cattierite (cobalt disulfide) by r²SCAN -> volume 14.1 A^3/atom [measured: volume 14.16 Å³/atom (295 K, diffraction)]
Ca₃BiO₆ (R-3, No. 148) by r²SCAN -> volume 15.2 A^3/atom
ordered ZnTe₀.₅Se₀.₅ (P3m1, No. 156) by r²SCAN+rVV10 -> volume 25.3 A^3/atom
wurtz-stannite Cu₂MgSiSe₄ by r²SCAN -> volume 22.0 A^3/atom [measured: volume 21.98 Å³/atom (293 K, diffraction)]
SrV₄O₉ (P4/n, No. 85) by r²SCAN+U -> volume 13.3 A^3/atom [measured: volume 13.19 Å³/atom (diffraction)]
LiV₂O₄ (R-3m, No. 166) by r²SCAN+U -> volume 10.0 A^3/atom [measured: LiV2O4 (Fd-3m): volume 10.00 Å³/atom (295 K, diffraction)]
B₀.₉₂₃Ga₀.₀₇₇N (F-43m, No. 216), random alloy by r²SCAN -> volume 6.2 A^3/atom
Ca₂Ga₁.₇₈₆Al₀.₂₁₄O₅ (Ima2, No. 46), random alloy by r²SCAN -> volume 12.0 A^3/atom